First-principles data

Crystal	Space group	System	Functional	Result	lab value
monoclinic SnGeSb4Te8	#12	two-dimensional crystal, layer count 1	vdW-DF-cx	ionization potential 4.75 eV	-
Ca2ZrHfO6	R3m	-	PBE	CBM effective mass 0.48 m₀	-
cubic InSr3	#225	-	PBE	heat of formation -0.14 eV atom⁻¹	-
monoclinic BiAuTe4	#10	neutral vacancy on the Au sublattice (VAu), 24-atom simulation cell	PBEsol	density of states N(E) averaged over approximately E_F ± 0.4 eV 0.371 states/eV per atom	-
tetragonal ZnCo2Fe	#123	-	PET-OMat-S (machine-learned potential)	cell volume per atom 11.7 A^3/atom	-
monoclinic Ta2ZnO6	#5	-	PET-OMAD-S+D3(BJ) (machine-learned potential)	cell volume per atom 12.1 A^3/atom	Ta2ZnO6 (Pbcn): volume = 11.32 Å³/atom (diffraction)
monoclinic ordered Hf0.5Zr0.5Se2(010) surface	#11	film thickness 7.9 Å	HSE06@PBE	ionization potential 5.61 eV	-
monoclinic Ti2BC(100) surface	#11	film thickness 4.4 Å	r²SCAN+rVV10	electron work function 3.26 eV	-